Pb₂Si (#156) was studied in GGA-PBEsol, where its elastic constant C33 equals 67.30 GPa, its elastic constant C44 equals 13.82 GPa, its Poisson's ratio (Hill average) equals 0.333, its longitudinal speed of sound in a polycrystal equals 2.837 km/s, its transverse speed of sound in a polycrystal equals 1.420 km/s and its elastic Debye temperature equals 147.7 K.

Mg2Sc2MoWO8 (C2/m) (-0.75% uniaxial strain along [010]) was studied in vdW-DF2 (remark: not the ground state; doubtful: the run may have ended in a false, metastable or unconverged electronic or spin state), where its magnetic moment equals 0.0 μB per atom.

Experimentally, FeSe2 (Pnnm) at ambient pressure has a Debye temperature of 366 K (calorimetric, low-temperature limit). orthorhombic iron diselenide (at 2 gigapascals) was studied in GGA-PBEsol, where its elastic Debye temperature equals 493.5 K.

Experiment gives SnS (Pnma) a volume of 24.19 Å³/atom (diffraction). Within r²SCAN, alpha-SnS (Pnma) is found to have a volume of 26 Å³ per atom.

NiPdZn₂As₂ (#115) was studied in WC, where its volume equals 16 Å³ per atom.

MgVI₄ (#166) was studied in HSE06+D3(BJ), where its volume equals 31 Å³ per atom.

HfSn₂GeO₈ (#35) was studied in r²SCAN, where its volume equals 11 Å³ per atom.

Li₂InGaO₄ (#82) (at 3 gigapascals) was studied in HSE06, where its volume equals 11 Å³ per atom.

CsRbLa2O4 (P-6m2) was studied in LDA, where its theoretical band gap equals 3.0 eV.

Within GGA-PBEsol, La₂SbTe (#166) is found to have a bulk modulus of 59 GPa.

Within LDA, PdCoIn₂ (#225) is found to have a density of states within about 0.2 eV of the Fermi level of 0.750 states/eV per atom, a mean Fermi velocity of 4.300 10⁵ m/s, a spin polarisation near the Fermi level of -20.15 % and a largest spin moment on one atom of 0.337 μB.

Within MS1, Cd₄STe₃ (#156) is found to have a volume of 33 Å³ per atom.